First-principles data

compound	space group	case	method	remark	result	experimental value
Ta4VGe3(110)	I4/mcm	-	r2SCAN meta-GGA	-	specific surface energy 2.21 J/m2	-
AgIn2SbTe2	Cm	no spin	r2SCAN+rVV10	-	atomic volume 34.0 Å³ per atom	-
LuMn2Ge2	I4/mmm	-	r2SCAN meta-GGA	-	surface energy of the most stable facet and termination 1.03 J/m2	-
ScInO3	R3c	-	HSE06 hybrid DFT	-	total magnetic moment per atom 0.00 μ_B/atom	-
Ba3Sn2	P4_32_12	-	r2SCAN+rVV10	-	E_f -0.83 eV/atom	-
ScInGaAlO6	Pna2_1	spin-paired calculation	r2SCAN meta-GGA	-	atomic volume 11.2 Å³ per atom	-
SrRh2Ga2	Fddd	-	r2SCAN meta-GGA	-	shear modulus 33 GPa; E-modulus 89 GPa	-
La4IrGa3	Pmm2	-	r2SCAN+rVV10	-	degree of elongation of the equilibrium particle shape 1.03; Wulff shape flatness 1.296; area fraction of the dominant facet family in the Wulff shape 42 %; weighted surface energy γ̄ (Wulff shape) 0.97 J/m2; formation energy E_f of 5 nm NPs -0.475 eV/atom; degree of sphericity of the equilibrium crystal habit 0.91	-
In31ZrN32	Pm-3m	-	r2SCAN meta-GGA	-	B_0 186 GPa	-
Ni15RhSi8O32	P-1	-	r2SCAN+U	-	shear modulus 103 GPa; E-modulus 267 GPa	-
Sc5Se4	I4/m	-	r2SCAN+rVV10	-	E_f -1.52 eV/atom	-
CsErFeSe3	Cmcm	-	r2SCAN meta-GGA	4f moments left out	highest magnetic moment on any atom 3.28 Bohr magnetons; μ_0M_s 0.00 T; ferromagnetic stabilization energy relative to the lowest competing magnetic order -34 meV per magnetic atom	-
RuHg7As8P8	P1	-	r2SCAN+rVV10	-	E_f 0.12 eV/atom	-
BaNd2Sc2O7	P4_2/mnm	-	HSE06 hybrid DFT	4f levels left out	computed E_gap 5.19 eV	-
Mg6Cu16Si7	Fm-3m	-	r2SCAN meta-GGA	-	E_f -0.19 eV/atom	-
bismite (bismuth(III) oxide)	-	-	r2SCAN meta-GGA	-	B_0 55 GPa	bulk modulus = 85.4 GPa (alpha, monoclinic, powder, 300 K, high-pressure synchrotron XRD)